Q: What does DFT (PBEsol) give for hcp Co?
A: The volume is 10 Å3/atom.
As measured, Co (P63/mmc) has a volume of 11.08 Å³/atom (diffraction).

Task: estimate the DFT-LDA result for GeCSi10 (Cm).
Answer: volume 18 Å3/atom

Q: What does r2SCAN+rVV10 give for AlN (P-6m2)?
A: The volume is 12 Å3/atom.
Experiment gives AlN (P63mc) a volume of 10.43 Å³/atom (diffraction).

Q: What does DFT-LDA give for Zn3CTe (Pmmm) (at 8 GPa)?
A: The volume is 15 Å3/atom.